| Formula | Symmetry | System | experiment | Functional | Result |
|---|---|---|---|---|---|
| RbVOBr3Cl | P1 | - | - | DFT (PBEsol) | formation energy per atom -1.52 eV per atom |
| delafossite CuInO₂ | #166 | - | volume 13.60 Å³/atom (diffraction) | PET-OMAD-S (machine-learned potential) | cell volume per atom 13.7 A^3/atom |
| Al₄CdP₄Te | #160 | uniaxial strain ε = +2% along [112̄0] | - | HSE06 hybrid DFT | calculated minimum direct energy gap 1.507 eV |
| Ba2CdO3 | Immm | - | - | MACE-MPA-0 (machine-learned potential) | cell volume per atom 19.7 A^3/atom |
| HgK₂SnTe₄ | #121 | - | - | DFT (PBEsol) | Hill shear modulus 9.60 GPa; VRH Young's modulus 24.62 GPa; elastic tensor component C11 31.51 GPa; elastic tensor component C12 13.53 GPa; elastic tensor component C13 9.19 GPa |
| As₃PdZr₂ | #115 | - | - | DFT-LDA | mean density of states in a window of roughly ±0.4 eV centred on E_F 0.464 states/eV per atom |
| Lu₃P₆YZr₂ | #38 | - | - | HSE06 hybrid DFT | cell volume per atom 20.2 A^3/atom |
| Br₄GeK₂ | #12 | - | - | DFT-LDA | cell volume per atom 28.8 A^3/atom |